Computed values

Crystal & Space group & System & Method & Remark & Result & lab value \\
\hline
MgCd2TeO6 & Fm-3m & - & GGA-PBE & - & average volume per atom 12.2 Å³/atom & - \\
Cd2SSe & R3m & - & LDA & - & theoretical lowest direct band-gap energy E$_{dir}$ 0.451 eV & - \\
MoSnO$_{5}$ & Amm2 & at 15 GPa & GGA-PBE & doubtful & density of states N(E) averaged over approximately E$_{F}$ ± 0.2 eV 0.139 states/eV per atom & - \\
Ca3WO6 & R-3 & -2% biaxial strain in the (0001) plane & HSE06@PBE & - & theoretical E$_{gap}$ 5.29 eV & unstrained Ca3WO6 (P21/c): band gap = 3.6 eV (powder, diffuse reflectance) \\
Sn$_{2}$CaSrO$_{6}$ & P4/mmm & - & mBJ & - & theoretical E$_{gap}$ 3.38 eV & - \\
AgTi$_{2}$ & I4/mmm & on the lattice of Zr2Ag & GGA-PBE & - & ⟨v$_{F}$⟩ 3.074 10⁵ m/s & - \\
GeGa$_{2}$Sb$_{2}$Se$_{7}$ & P3m1 & - & rVV10 & - & average volume per atom 25.2 Å³/atom & - \\
TaScB$_{2}$ & Pmn2$_{1}$ & - & PET-OMat-S (machine-learned potential) & - & average volume per atom 12.1 Å³/atom & - \\
PtPdSe4 & P2/m & - & rev-vdW-DF2 & - & mass per unit volume 8.448 g/cm³; ⟨d$_{NN}$⟩ 2.531 Å; a 4.888 Å; b-axis lattice constant 3.783 Å; length of lattice vector c 6.563 Å; lattice parameter β (conventional cell) 90.24 ° & - \\
Sn$_{4}$In$_{3}$Ag$_{5}$ & Pmm2 & - & GGA-PBEsol & - & average volume per atom 21.5 Å³/atom & - \\
W$_{2}$Nb & Fmmm & - & r²SCAN & - & average volume per atom 16.4 Å³/atom & - \\
Lu$_{2}$YTiO$_{6}$ & R32 & - & GGA-PBEsol & - & E$_{f}$ -3.30 eV per atom & - \\